Computed values

formula & symmetry & case & theory & remark & result & experiment \\
\hline
CrFeB8 & C2/m & - & PET-OMat-S (machine-learned potential) & without LO-TO splitting & highest Γ-point phonon frequency 935 cm-1 & - \\
Ca4Co2O7 & Cmce & - & r2SCAN meta-GGA & - & largest single-site spin moment (m$_{max}$) 2.940 μB & - \\
γ-TiAl & - & uniaxial strain ε = +1% along [100] & GGA-PBE & - & atomic volume 16.3 Å^3/atom & - \\
HfWC & P3m1 & - & r2SCAN meta-GGA & doubtful: it includes the strain energy of another functional's geometry & ΔH$_{f}$ -0.49 eV per atom & - \\
rhombohedral CdHg$_{4}$S$_{4}$Te & R3m, rhombohedral & - & Stillinger-Weber (force field) & - & C44 20.92 GPa & - \\
orthorhombic Mg$_{5}$Cd$_{3}$S$_{8}$ & Cmm2, orthorhombic & - & HSE06 hybrid DFT & doubtful: it includes the strain energy of another functional's geometry & energy per atom referenced to the P$\bar{4}$ atomic arrangement 2.111 meV per atom & - \\
spinel ZnSc$_{2}$O$_{4}$ & - & ε$_{biax}$ = -2% in the (001) plane & PET-OMAD-S (machine-learned potential) & - & atomic volume 11.5 Å^3/atom & - \\
zinc blende VN & - & - & r2SCAN meta-GGA & - & density of states N(E) averaged over approximately E$_{F}$ ± 0.2 eV 1.045 states/eV per atom; average Fermi velocity 2.492 10⁵ m/s & - \\
Zr3Ta3Pb4 & Amm2 & - & rev-vdW-DF2 & doubtful: it includes the strain energy of another functional's geometry & ΔH$_{f}$ 0.29 eV per atom & - \\
V$_{2}$FeO$_{6}$ & - & atomically thin sheet & BLYP & - & net magnetic moment μ 0.51 μB per atom & - \\
NiSc & Pm-3m & +1.5% biaxial strain in the (001) plane & DFT-LDA & - & atomic volume 14.8 Å^3/atom & unstrained NiSc (Pm-3m): volume 15.94 Å³/atom (diffraction) \\
Fe3RhN & Pm-3m & +1.6% biaxial strain in the (111) plane & r2SCAN meta-GGA & - & theoretical band gap E$_{g}$ 0.00 eV & - \\